Crystal & Space group & Case & Theory & Remark & Result & experimental value \\
\hline
ordered InAs$_{0.5}$P$_{0.5}$ & P$\bar{4}$m2, #115 & - & DFT-PBEsol & - & a-axis length 4.230 Å; lattice parameter c 5.979 Å & - \\
ThCr2Si2-type SrCo2P2 & I4/mmm & - & DFT-PBEsol & - & electronic density of states near the Fermi level (within about 0.2 eV) 0.725 states/eV per atom; spin polarisation in the vicinity of the Fermi level 29.39 %; maximum local spin moment 0.311 μ_B & - \\
InAlSb2 & I-42d & Sn substituting for Sb, 1 in 16 & SevenNet-0 (machine-learned potential) & - & substitution energy E$_{sub}$ 0.55 eV & - \\
indium pyrosilicate & C2/m, #12 & - & PBEsol+D3(BJ) & doubtful: it includes the strain energy of another functional's geometry & formation energy from the elements -2.33 eV/atom & - \\
cassiterite (tin(IV) oxide) & - & (0 0 1) face, 8.0 Å thick & DFT-PBEsol & - & electron affinity χ 5.86 eV & SnO2 (P42/mnm): electron affinity = 4.8 eV \\
Li$_{3}$Na$_{3}$Cl$_{4}$I$_{2}$ & P2/m, #10 & (1 1 0) face, 3.5 Å thick & DFT-PBE & - & electron affinity χ 2.12 eV & - \\
ordered Si$_{0.5}$Sn$_{0.5}$ & R$\bar{3}$m, #166 & - & DFT-PBEsol & - & average volume per atom 26.7 Å³/atom & - \\
W$_{3}$TaS$_{4}$Se$_{4}$ & P3m1, #156 & substitutional aluminum impurity at the tungsten site (Al$_{W}$) (site 1 of 3), 1 out of 9 & r2SCAN+rVV10 & - & electronic density of states near the Fermi level (within about 0.4 eV) 0.314 states/eV per atom & - \\
intermetallic CuSn$_{4}$ & Ccce, #68 & (1 1 0) face, 5.5 Å thick & DFT-PBEsol & - & mean distance to the closest neighbouring atom 2.660 Å; distance between the top and bottom atomic planes of the slab 4.480 Å; shortest interatomic contact 2.640 Å & - \\
ordered La$_{2}$S$_{1.5}$Te$_{1.5}$ & Cm, #8 & substitutional antimony impurity at the tellurium site (Sb$_{Te}$) (site 3 of 3), 1 out of 9 & r2SCAN+D3(BJ)-ATM & - & net μ$_{spin}$ per cell 1 μ_B; maximum local spin moment 0.400 μ_B & - \\
TaTiCN & P4/mmm & Sb substituting for Ti, 1 in 8 & DFT-PBE & doubtful & substitution energy E$_{sub}$ 7.04 eV & - \\
arsenious oxide & Fdd2, #43 & - & PBE+D3(BJ) & - & average volume per atom 17.1 Å³/atom & As2O3 (P21/c): volume = 16.25 Å³/atom (100 K, diffraction) \\
cubic strontium difluoride & - & (1 1 0) face, 10.2 Å thick & SevenNet-0 (machine-learned potential) & - & E$_{surf}$ 0.63 J m-2 & SrF2 (fluorite, Fm-3m): surface energy = 0.356 J/m² (controlled cleavage) \\
ordered Sn$_{0.2}$Ge$_{0.8}$S$_{0.2}$Te$_{0.8}$ & Cm, #8 & (0 1 0) face, 4.2 Å thick & HSE06@PBE & - & computed bandgap energy 1.33 eV & - \\
ZrRuSi & P-62m & - & DFT-PBE & - & average volume per atom 16.0 Å³/atom & volume = 15.78 Å³/atom (diffraction) \\
C15 Cu$_{2}$Mg & - & neutral copper vacancy (V$_{Cu}$), 24-atom supercell & DFT-r2SCAN & - & electronic density of states near the Fermi level (within about 0.4 eV) 0.346 states/eV per atom & - \\
TeSe$_{11}$ & C2, #5 & - & PBE+D3(BJ) & - & average volume per atom 25.0 Å³/atom & - \\
ordered Si$_{0.5}$Ge$_{2.5}$N$_{4}$ & I$\bar{4}$, #82 & - & revTPSS & - & CBM effective mass 0.24 mₑ & - \\
L12 MnNi$_{3}$ & Pm$\bar{3}$m, #221 & substitutional aluminum impurity at the manganese site (Al$_{Mn}$), 1 out of 8 & MACE-MPA-0 (machine-learned potential) & - & substitution energy E$_{sub}$ -1.11 eV & - \\
wurtzite cadmium(II) telluride & - & (10$\bar{1}$0) face, 7.9 Å thick & MS2 & - & electron affinity χ 3.79 eV & CdTe (cubic, F-43m): electron affinity = 4.28 eV \\
indium gallium nitride In$_{2}$GaN$_{3}$ & I$\bar{4}$m2, #119 & (1 0 0) face, 6.9 Å thick & PET-MAD-S 1.6 (machine-learned potential) & - & E$_{surf}$ 1.55 J m-2 & - \\
ordered InTe$_{0.5}$Se$_{0.5}$ & Pmn2$_{1}$, #31 & two-dimensional crystal, number of layers: 2 & HSEsol & - & electron affinity χ 4.22 eV & - \\
ordered InAs$_{0.25}$P$_{0.75}$ & Cm, #8 & - & GFN1-xTB (tight binding) & - & incompressibility 64 GPa & - \\
hafnium niobium sulfide HfNbS$_{4}$ & P$\bar{3}$m1, #164 & neutral sulfur vacancy (V$_{S}$) (next to 3 Hf), 24-atom supercell & PBE+D3(BJ) & - & electronic density of states near the Fermi level (within about 0.4 eV) 0.523 states/eV per atom & - \\
ZrTiN & Cmmm & (010) surface, 15.4 Å film & DFT (LDA) & - & workfunction 3.58 eV & - \\
iron cobalt boride Fe$_{3}$CoB$_{2}$ & Fmm2, #42 & (1 1 0) face, 7.0 Å thick & DFT (LDA) & - & workfunction 4.83 eV & - \\
yttrium indium gallium nitride YIn$_{2}$GaN$_{4}$ & Cm, #8 & (0 1 0) face, 8.9 Å thick & HSE06@PBE & - & computed bandgap energy 1.57 eV & - \\
ordered Sn$_{0.5}$Ge$_{0.5}$Bi$_{2}$Te$_{4}$ & C2/m, #12 & two-dimensional crystal, number of layers: 2 & vdW-DF-C09 & - & ionization energy 4.99 eV & - \\
ditantalum pentoxide & Cmmm, #65 & (0 1 0) face, 6.5 Å thick & PBE0@PBE & - & ionization energy 7.19 eV & - \\
TlAg2I3 & Cmcm & Te substituting for I (2-fold site), 1 in 12 & DFT-PBEsol & - & a-axis length 10.34 Å; b lattice parameter 14.24 Å; lattice parameter c 5.616 Å; mean distance between the dopant and its 2 nearest neighbours 2.678 Å; change in cell volume per atom -1.104 % & - \\
rhombohedral AlBiO$_{3}$ & R3c, #161 & (11$\bar{2}$0) face, 8.0 Å thick & DFT-PBEsol & - & ionization energy 5.74 eV & - \\
ordered Sn$_{2.5}$Ge$_{0.5}$N$_{4}$ & Pm, #6 & - & revPBE & - & computed bandgap energy 0.36 eV & - \\